Simulation summary

1. C6H12N2O8 in P-1, at 6 GPa: HISS computed electronic band gap 6.0 eV
2. NaICl₂ in P6₃/mmc, #194: SOGGA11 hole eff. mass (directional harmonic avg.) 2.550 m₀, isotropic shear modulus μ (Hill approximation) 4.49 GPa, polycrystalline Young's modulus (Hill) 12.16 GPa, single-crystal elastic constant C11 18.35 GPa, single-crystal elastic constant C12 8.43 GPa
3. stannite Cu₂HgSnS₄, (001)-plane biaxial strain: -3%, cell clamped out of plane: PBEsol+D3(BJ) energy difference ΔE with respect to the unstrained lattice 21.14 meV per atom, average in-plane stress (tensile positive) -5.886 GPa
4. C₆Br₆ in P2₁/c, #14: HSE06+D3(BJ) computed lowest direct bandgap 3.731 eV
5. RbKHgSb in P6̄m2, #187: DFT-PBEsol average DOS within approximately ±0.2 eV of the Fermi level 0.616 states/eV per atom
6. NbW3Co8 in P-4m2: DFT-r2SCAN cell volume per atom 12 Å³ per atom
7. Pt2Si in P-62m, +4.5% shear strain between [1-100] and [11-20]: DFT-PBEsol average DOS within approximately ±0.2 eV of the Fermi level 0.200 states/eV per atom, energy difference ΔE with respect to the unstrained lattice 2.255 meV per atom, shear stress σs 1.120 GPa
8. Y₂Ni₄AlSi₃ in P4̄m2, #115, (001)-plane biaxial strain: +0.8%: DFT-r2SCAN a-axis lattice constant 3.980 angstrom, lattice constant c 9.519 angstrom, mass per unit volume 5.768 g/cc, average nearest-neighbor distance ⟨dNN⟩ 2.458 angstrom, shortest Ni nearest-neighbour distance 2.281 angstrom, longest Ni–X distance (X = first-shell neighbor) 2.366 angstrom
9. Au8Ag in I4/mmm, +1% uniaxial strain along [110], other dimensions held: DFT-r2SCAN computed electronic band gap 0.0 eV
10. 3R-silver indium oxide, (112̄0)-plane biaxial strain: -2%: DFT-PBEsol conduction-band effective mass 0.33 m₀
11. β-magnesium silicide, uniaxial strain ε = +0.8% along [111]: PBEsol+D3(BJ) computed electronic band gap 0.2 eV; vs experimental value: unstrained Mg2Si (antifluorite, Fm-3m): band gap = 0.77 eV (0 K, indirect)
12. AgIn₄AlSe₈ in P4̄2m, #111: DFT-PBEsol isotropic shear modulus μ (Hill approximation) 15.33 GPa, polycrystalline Young's modulus (Hill) 39.29 GPa, single-crystal elastic constant C11 46.65 GPa, single-crystal elastic constant C12 27.31 GPa, single-crystal elastic constant C13 22.21 GPa
13. zinc metavanadate in C2, #5: DFT (LDA) (remark: doubtful: it includes the strain energy of another functional's geometry) formation energy from the elements -2.4 eV/atom
14. KAuSe in Cmcm, #63: DFT-PBEsol cell volume per atom 29 Å³ per atom; vs experimental value: volume = 29.27 Å³/atom (diffraction)
15. Fe3In2Si4 in Cmcm: DFT-r2SCAN cell volume per atom 14 Å³ per atom
16. C5H7N11O6 in P-1: DD-PBE0 computed electronic band gap 4.5 eV
17. MgRhCo2C in P4/mmm, +1.5% biaxial strain in the (001) plane: DFT-r2SCAN (remark: doubtful) cell volume per atom 12 Å³ per atom
18. C₃H₆N₁₀O₃ in P1, #1, at 8 GPa: optB88-vdW computed electronic band gap 1.1 eV
19. CsKInBi in R3m, #160, at 1 GPa: DFT-r2SCAN hole eff. mass (directional harmonic avg.) 0.651 m₀
20. Cu₄Cd₂Ge₂SeSTe₆ in Cm, #8: DFT-PBEsol computed electronic band gap 0.0 eV
21. RbNaMnF5 in Pmmm: DFT-HSE06 computed electronic band gap 2.9 eV
22. C₁₂H₂₄MnN₆O₂S₄ in P2₁/c, #14: optB88-vdW+U net spin moment 0.1 μB per atom
23. Mn₂Zr₂CSi₂ in I4/mmm, #139: DFT (LDA) net spin moment 0.2 μB per atom
24. MgCdZn₂Te₄ in I4̄m2, #119: MACE-MPA-0 (machine-learned potential) cell volume per atom 26 Å³ per atom
25. InMgTiCl6 in P312: PBEsol+U+SOC computed electronic band gap 0.0 eV
26. tetracyanoethylene in P2₁/c, #14, at 8 GPa: HSE06+D3 cell volume per atom 11 Å³ per atom
27. PtMn in P4/mmm, +3% biaxial strain in the (100) plane: DFT-r2SCAN net spin moment 0.0 μB per atom
28. ZrTiAs₂Se₂ in C2/c, #15: MS-B86bl (remark: doubtful: it includes the strain energy of another functional's geometry) formation energy from the elements -1.0 eV/atom
29. V₅Rh₆Ni in Immm, #71, uniaxial strain ε = -2% along [100]: DFT-r2SCAN longest Ni–X distance (X = first-shell neighbor) 2.715 angstrom, mean transverse normal strain 0.798 %
30. ruthenium tetroxide in C2/c, #15, at 1.5 GPa: r2SCAN+D3(BJ) a-axis lattice constant 8.937 angstrom, lattice parameter b 4.197 angstrom, lattice constant c 8.083 angstrom, mass per unit volume 4.048 g/cc, average nearest-neighbor distance ⟨dNN⟩ 1.687 angstrom, shortest O nearest-neighbour distance 1.687 angstrom; vs experimental value: RuO4 (monoclinic, C2/c) at ambient pressure: density = 3.29 g/cm³ (298 K)
31. Cu₅Pt₃ in P4/mmm, #123: DFT-r2SCAN (remark: doubtful: it includes the strain energy of another functional's geometry) formation energy from the elements -0.1 eV/atom
32. spinel CuRh₂S₄: MACE-MPA-0 (machine-learned potential) cell volume per atom 17 Å³ per atom; vs experimental value: volume = 16.76 Å³/atom (diffraction)